[SevenNet-l3i5 (machine-learned potential)] orthorhombic PtAuCuZn [Pmmm]: volume = 14.8 Å³/atom
[vdW-DF2] tetragonal BaSc2Ag3 [P4/mmm]: volume = 25.5 Å³/atom
[rVV10] orthorhombic phosphorus(III) fluoride [Ama2], at p = 1 GPa: volume = 15.3 Å³/atom
[DFT-LDA] rhombohedral thallium arsenic selenide [R3m], at p = 1 GPa: volume = 25.8 Å³/atom [experimental value: Tl3AsSe3 (R3m) at ambient pressure: volume 28.50 Å³/atom (diffraction)]
[DFT (PBEsol)] triclinic Ag2CuAsO4 [P1]: volume = 13.2 Å³/atom
[Stillinger-Weber (force field)] ZnTe [P63mc]: volume = 28.4 Å³/atom [experimental value: ZnTe (F-43m): volume 28.22 Å³/atom (diffraction)]
[revTPSS] orthorhombic PbSn3Te4 [Cmmm]: volume = 32.3 Å³/atom
[DFT-LDA] orthorhombic indium orthovanadate: volume = 13.0 Å³/atom [experimental value: volume 13.53 Å³/atom (diffraction)]
[HSE06 hybrid DFT] tetragonal VNb3C2N2 [P4/mmm]: volume = 10.3 Å³/atom
[r2SCAN meta-GGA] K2AuCuS2 [C2/m]: volume = 28.9 Å³/atom
[HSEsol+SOC] rhombohedral La2Si2Te [R-3m]: volume = 25.6 Å³/atom
[DFT (PBEsol)] rhombohedral Sc2InSe [R3m]: volume = 21.8 Å³/atom